DFT results

Compound & Symmetry & Case & Method & Result & experiment \\
\hline
CsW2O6 & Fd-3m & - & r2SCAN & equilibrium crystal shape (ECS) elongation 1; equilibrium morphology flatness 1; ⟨γ⟩_Wulff 0.639 J/m²; energy of formation for a particle 5 nanometres in size -2.269 eV atom⁻¹; ECS sphericity 0.96 & - \\
DyPd2As2 & I4/mmm & - & PBEsol & ρ 9.71 g/cm³; total density of states (TDOS) at EF 0.28 per eV per atom & - \\
T2-MgAl2C2 & P-3m1 & - & r2SCAN, for its lowest face & surface energy 1.36 J/m²; surface IP 4.01 eV & - \\
Ti5In2C3 & R-3m & - & r2SCAN & magnetic moment 0.00 μ_B/atom & - \\
fcc copper & - & - & PBEsol & mean energy for a set of vacant lattice sites 1.26 eV & - \\
Mg7Zn16BiAs16 & C2/m & - & r2SCANh & cell volume per atom 19.4 A^3/atom & - \\
LaSc2Cu9 & R-3m & - & r2SCAN & formation energy from the elements -0.19 eV atom⁻¹ & - \\
Tc5Si3 & I4/mcm & (321) slab & r2SCAN & workfunction 4.58 eV & - \\
KVN2 & Pbca & - & r2SCAN & cell volume per atom 15.7 A^3/atom & - \\
Mn2Fe7 & P-3m1 & interstitial C & r2SCAN & binding energy of a single interstitial C atom -0.24 eV; effective volume of one added carbon atom 2.2 Å³; net cell magnetic moment change ΔM for one added C atom -2.71 μ_B & - \\
C38-type manganese aluminum germanide & - & - & r2SCAN & cell volume per atom 14.8 A^3/atom & volume = 15.15 Å³/atom (diffraction) \\
M-LiTa3O8 & - & - & the study of doping limits (r2SCAN, against HSE06's band edges) & n-type doping limit below the CBM 0.01 eV; lowest Fermi level attainable by p-type doping, referenced to the VBM 2.14 eV & - \\